Compound & Symmetry & Theory & Result & lab value \\
\hline
LaNi & Cmcm & GGA-PBEsol & mass density 7.574 g cm⁻³; average distance from each atom to its closest neighbor 2.801 Å; a-axis lattice constant 3.787 Å; unit-cell parameter b 10.68 Å; c 4.284 Å; avg. NN distance at the La site (7 neighbors) 2.955 Å & a = 3.907, b = 10.81, c = 4.396 Å (on the paper's own axes) \\
Sc$_4$P$_3$Se & Pm$\bar{3}$m & r²SCAN & mass density 3.825 g cm⁻³; average distance from each atom to its closest neighbor 2.672 Å; a-axis lattice constant 5.345 Å; avg. NN distance at the P site (6 neighbors) 2.672 Å & - \\
GdAgTe2 & P-421m & GGA-PBEsol & mass density 7.526 g cm⁻³; average distance from each atom to its closest neighbor 2.899 Å; a-axis lattice constant 6.977 Å; c 4.717 Å; avg. NN distance at the Gd site (6 neighbors) 3.054 Å & GdAgTe2 (tetragonal, GdAgTe2 type): density = 7.02 g/cm³ (X-ray) \\
ZrSi$_2$O$_6$ & P$\bar{3}$1m & r²SCAN & mass density 4.763 g cm⁻³; average distance from each atom to its closest neighbor 1.816 Å; a-axis lattice constant 4.642 Å; c 4.547 Å; avg. NN distance at the Si site (6 neighbors) 1.777 Å & - \\
AgRh3Cu6 & Pm & GGA-PBEsol & mass density 10.43 g cm⁻³; average distance from each atom to its closest neighbor 2.535 Å; a-axis lattice constant 4.593 Å; unit-cell parameter b 2.634 Å; c 10.61 Å; cell angle beta (conventional cell) 98.53 deg & - \\
Mg$_4$HgS$_2$Se$_3$ & R3m & HSE & mass density 3.905 g cm⁻³; average distance from each atom to its closest neighbor 2.516 Å; a-axis lattice constant 4.163 Å; c 50.90 Å; avg. NN distance at the Mg site (4 neighbors) 2.529 Å & - \\
CsRbCdMg2O4 & Cm & r²SCAN & mass density 4.815 g cm⁻³; average distance from each atom to its closest neighbor 2.234 Å; a-axis lattice constant 13.93 Å; unit-cell parameter b 3.472 Å; c 6.579 Å; cell angle beta (conventional cell) 106.0 deg & - \\
Mg$_3$ZnSe$_4$ & R$\bar{3}$m & GGA-PBEsol & mass density 4.769 g cm⁻³; average distance from each atom to its closest neighbor 2.692 Å; a-axis lattice constant 3.824 Å; c 37.47 Å; avg. NN distance at the Se site (6 neighbors) 2.704 Å & - \\